{"formula": "Ti3MoCN3", "sg": "Pmm2", "xc": "SevenNet-l3i5 (machine-learned potential)", "remark": "without LO-TO splitting", "highest zone-center phonon frequency [cm-1]": 655}
{"formula": "NaBiS2", "sg": "R-3m", "xc": "PBEsol", "lattice constant a [Å]": 4.014, "lattice constant c [Å]": 20.17, "density [g/cm³]": 5.240, "mean distance to the nearest neighbour [Å]": 2.841, "mean distance from Bi to its 6 nearest neighbours [Å]": 2.819}
{"formula": "CaMnSn", "sg": "P4/nmm, No. 129", "xc": "optPBE-vdW", "largest spin moment on one atom [μB]": 3.575}
{"formula": "Sr4GeTe5", "sg": "I4/mmm, No. 139", "xc": "PBEsol", "bulk modulus [GPa]": 38}
{"formula": "Ba2Pb2SbSe2Br", "sg": "I4/mmm, No. 139", "xc": "optB88-vdW", "remark": "doubtful: the gap is so narrow that the bands may be inverted", "hole mass (harmonic mean over directions) [m_e]": 0.344}
{"formula": "Zn5S2SeTe2", "sg": "Cm", "case": "+1% biaxial strain in the (001) plane", "xc": "PBEsol", "lowest optical phonon at the zone centre (negative if imaginary) [cm⁻¹]": 49.81}
{"formula": "monoclinic InVO4", "sg": "C2/m, No. 12", "xc": "PBEsol", "volume [Å³/atom]": 13.8, "observed": "InVO4 (Cmcm): volume = 13.53 Å³/atom (diffraction)"}
{"formula": "Na2TaBiO6", "sg": "R3, No. 146", "case": "+1.6% (0001) biaxial strain", "xc": "PBEsol", "volume [Å³/atom]": 12.7}